Compound & Symmetry & System & Method & Remark & Result & lab value \\
\hline
InGaAlN3 & P3m1 & - & DFT-PBE & - & average electron effective mass 0.12 m_e & - \\
Os & P63/mmc & (11-20) in-plane biaxial strain of +3%, no out-of-plane cell relaxation & DFT (LDA) & - & lowest optical phonon frequency at Γ (imaginary shown as negative) 148.8 cm⁻¹ & - \\
TiSiC2 & P3m1 & +1% biaxial strain parallel to (0001) & PET-OMat-S (machine-learned potential) & - & lowest optical phonon frequency at Γ (imaginary shown as negative) 195.5 cm⁻¹ & - \\
PbBaCs2Cl6 & P4/mmm & under 2 GPa & DFT-PBE & - & volume strain εV -8.217 % & - \\
Sn3PbGe4 & Amm2 & - & SevenNet-0 (machine-learned potential) & without LO-TO splitting & maximum zone-center phonon frequency (no LO-TO splitting) 188 cm⁻¹ & - \\
Mo2WS6 & - & 2D sheet, in-plane strain: +3.6%, biaxial & DFT-HSE06 & - & ionization potential 6.10 eV & - \\
Sn3ZrO8 & P2 & - & SevenNet-l3i5+D3(BJ) (machine-learned potential) & - & average volume per atom 12.3 Å³ per atom & - \\
InGaSb2 & Cm & Cm order & DFT-PBEsol & - & D_calc 5.629 g/cm^3; mean nearest-neighbour (NN) spacing 2.703 Å; unit-cell parameter a 23.25 Å; lattice constant b 4.464 Å; length of lattice vector c 7.740 Å; β (conventional cell) 109.4 deg & - \\
TaNbO5 & Pmc21 & +1.5% uniaxial strain along [010] & DFT-PBE & - & E_strained − E_unstrained 0.191 meV per atom; longitudinal stress in uniaxial tension (+) or compression (−) 0.396 GPa & - \\
SnMg2Se3 & Immm & constrained to the Mg2SnS3 lattice & DFT-HSE06 & - & theoretical minimum direct band gap 1.044 eV & - \\
wurtzite MgTe & - & +2.4% biaxial strain parallel to (0001) & DFT-PBEsol & - & static dielectric constant 8.2 & unstrained MgTe (β, wurtzite, P63mc): static permittivity = 6.1 \\
Tm2Ho2HfNi15 & P4/mmm & - & DFT-PBE & - & E_form -0.34 eV/atom & - \\
KLaNb2O6 & P4/mmm & +3.6% shear strain between [001] and [100] & DFT-r2SCAN & - & theoretical band-gap energy 0.00 eV & - \\
NbCoLa2S6 & P4/mmm & - & MACE-MPA-0 (machine-learned potential) & - & lowest optical phonon frequency at Γ (imaginary shown as negative) -164.2 cm⁻¹ & - \\
graphite (C) & P63/mmc & - & rVV10 & without LO-TO splitting & maximum zone-center phonon frequency (no LO-TO splitting) 1553 cm⁻¹ & highest zone-centre phonon = 1587 cm⁻¹ (graphite, single crystal, E1u mode, infrared-active) \\
AgCo & P3m1 & (0001) in-plane biaxial strain of -1.5%, no out-of-plane cell relaxation & DFT-PBEsol & - & electronic DOS in a window of about ±0.2 eV centered on the Fermi energy 0.526 states/eV per atom; ⟨vF⟩ 5.197 10⁵ m/s; spin polarisation in the vicinity of the Fermi level -43.46 %; maximum site-projected spin moment 1.758 μ_B; E_strained − E_unstrained 8.952 meV per atom; avg. in-plane stress (+ = tension) -6.727 GPa & - \\
Al4N3As & P3m1 & - & DFT-PBEsol & - & D_calc 3.512 g/cm^3; mean nearest-neighbour (NN) spacing 1.960 Å; unit-cell parameter a 3.050 Å; length of lattice vector c 13.20 Å; average first-shell bond length around the Al site 1.879 Å & - \\
Ti2CaBaO6 & Pmm2 & +4.5% uniaxial strain parallel to [010] & GW (G₀W₀@PBE) & - & theoretical band-gap energy 3.36 eV & - \\
In3PAs2 & Imm2 & - & DFT (LDA) & - & E_form -0.21 eV/atom & - \\
GaRuLa2O6 & P4/mmm & - & DFT-r2SCAN & - & magnetic moment per atom 0.10 μB/atom & - \\
Pb2RbPBr2 & P-6m2 & -2% biaxial strain parallel to (0001) & RPBE & - & lowest optical phonon frequency at Γ (imaginary shown as negative) 34.97 cm⁻¹ & - \\
CdBr2 & P-3m1 & - & DFT (LDA) & - & average volume per atom 25.9 Å³ per atom & - \\
AlB4N5 & R3m & -1% biaxial strain parallel to (10-10) & DFT-PBEsol & - & length of lattice vector c 32.56 Å; D_calc 3.510 g/cm^3; mean nearest-neighbour (NN) spacing 1.558 Å; shortest bond length from N to its first coordination sphere 1.513 Å; longest N–neighbour distance in the first coordination sphere 1.630 Å; strain component in the direction normal to (10-10) 0.368 % & - \\
CdI2 & P42/nmc & - & LDA (VWN) & - & average electron effective mass 0.22 m_e & - \\
InScYN3 & P3m1 & - & DFT-r2SCAN & - & average electron effective mass 0.49 m_e & - \\
In3Ga2ScN6 & C2/m & +3% uniaxial strain parallel to [001] & DFT-PBEsol & - & average electron effective mass 0.13 m_e & - \\
YbC6 & P63/mmc & (0001) in-plane biaxial strain of -2.25%, no out-of-plane cell relaxation & DFT-PBEsol & - & electronic DOS in a window of about ±0.4 eV centered on the Fermi energy 0.320 states/eV per atom; E_strained − E_unstrained 28.81 meV per atom; avg. in-plane stress (+ = tension) -21.38 GPa & - \\
Hf3SiO8 & Fmm2 & constrained to the Hf3TiO8 lattice & DFT-PBE & doubtful & average electron effective mass 1.39 m_e & - \\
CuBe4P3 & P-6m2 & at 1 GPa & LAK & - & electronic DOS in a window of about ±0.2 eV centered on the Fermi energy 0.320 states/eV per atom & - \\
TiSrO3 & Amm2 & - & CHGNet 0.3.0 (machine-learned potential) & - & average volume per atom 12.4 Å³ per atom & TiSrO3 (Pm-3m): volume = 11.91 Å³/atom (diffraction) \\
wurtzite GaAs & P63mc & - & GFN1-xTB (tight binding) & - & elastic stiffness coefficient c44 23.84 GPa & - \\
Ag2PdBr4 & P4/mmm & - & DFT-r2SCAN & - & average electron effective mass 0.62 m_e & - \\